YB6 (Pm-3m): theory against experiment

Bulk modulus
- calculated, PBEsol: 177.6 GPa
- calculated, r2SCAN0: 185 GPa
- calculated, LDA: 186 GPa
- calculated, LAK: 179 GPa
- calculated, BLYP: 165 GPa
- calculated, vdW-DF2: 165 GPa
- calculated, r2SCANh: 182 GPa
- calculated, HSE06: 180.8 GPa
- calculated, PBE: 172.9 GPa
- calculated, rVV10: 172 GPa
- calculated, BEEF-vdW: 172 GPa
- calculated, PBE0: 182 GPa
- calculated, SCAN: 182 GPa
- calculated, r2SCAN: 180 GPa
- experiment: 165.9 GPa (cubic CaB6-type, 300 K, synchrotron X-ray diffraction in diamond anvil cell)

Debye temperature
- calculated, PBE0: 704 K
- calculated, LDA: 656 K
- calculated, r2SCAN: 747 K
- calculated, r2SCAN+D3: 687 K
- calculated, PBE+D3: 651 K
- calculated, PBEsol: 719.5 K
- calculated, PBE: 714.7 K
- calculated, LAK: 670 K
- calculated, revPBE: 630 K
- calculated, BEEF-vdW: 626 K
- calculated, SevenNet-l3i5 (machine-learned potential): 565.8 K
- calculated, vdW-DF-cx: 615 K
- calculated, HSE06: 731 K
- calculated, HSE06+D3: 744 K
- experiment: 706 K (CaB6-type cubic, single crystal, calorimetric, low-temperature specific heat)
- experiment: 570 K (diffraction, x-ray)
- experiment: 922 K

Young's modulus
- calculated, LDA: 217 GPa
- calculated, PBE: 203 GPa
- calculated, vdW-DF-cx: 195 GPa
- calculated, PBEsol: 208.8 GPa
- calculated, HSE06: 215 GPa
- calculated, LAK: 218 GPa
- calculated, rVV10: 204 GPa
- calculated, MS2: 218 GPa
- calculated, revTPSS: 213 GPa
- calculated, r2SCAN: 223 GPa
- calculated, r2SCAN0: 215 GPa
- calculated, SevenNet-l3i5 (machine-learned potential): 132.7 GPa
- calculated, MACE-MPA-0 (machine-learned potential): 137.3 GPa
- calculated, PBE0: 201 GPa
- experiment: 383 GPa

Lattice constant a
- calculated, BEEF-vdW: 4.097 Å
- calculated, LAK: 4.101 Å
- calculated, r2SCAN0: 4.077 Å
- calculated, PBE: 4.098 Å
- calculated, HSE06+D3: 4.047 Å
- calculated, rev-vdW-DF2: 4.087 Å
- calculated, PBE+D3: 4.067 Å
- calculated, revTPSS: 4.081 Å
- calculated, PBE0: 4.08 Å
- calculated, r2SCAN+D4: 4.078 Å
- calculated, r2SCAN: 4.089 Å
- calculated, LDA: 4.041 Å
- calculated, PBEsol: 4.076 Å
- calculated, HSE06: 4.082 Å
- experiment: 4.08 Å (CaB6 type)
- experiment: 4.07 Å (D2_1 (CaB6 type))
- experiment: 4.104 Å
- experiment: 4.103 Å (CaB6 type, polycrystal, prepared from elements)

Density
- calculated, PBEsol: 3.77 g/cm³
- calculated, r2SCAN+rVV10: 3.75 g/cm³
- calculated, PBE: 3.71 g/cm³
- calculated, LDA: 3.869 g/cm³
- calculated, r2SCAN: 3.73 g/cm³
- experiment: 3.7 g/cm³

Plasma energy
- calculated, r2SCAN, from the optical spectrum: 5.87 eV
- calculated, r2SCAN: 5.88 eV
- calculated, r2SCAN, from the Fermi surface: 5.9 eV
- experiment: 5.2 eV (single crystal, optical spectroscopy)